First-principles data

A neutral As vacancy (6-fold site) in potassium tantalum arsenide K7TaAs4 [Pmn21] (24-atom cell) was studied in PBE0 (remark: doubtful), where its computed widest gap near the Fermi level equals 1.523 eV and its computed gap between filled and empty levels equals 1.523 eV. In the lab, undoped K7TaAs4 (Pmn21) shows a band gap of 1.8 eV. The (11-20) surface plane of magnesium nickel oxide Mg2NiO3 [P-3m1] (7.5 Å film) was studied in HSE06, where its computed band gap equals 2.51 eV. Within r2SCAN, MgIn2S2Te2 [C2] is found to have a bulk modulus of 29 GPa. Within PBEsol, the (110) surface plane of Y2PdGa intermetallic [P4/mmm] (7.4 Å film) is found to have a work function of 3.48 eV.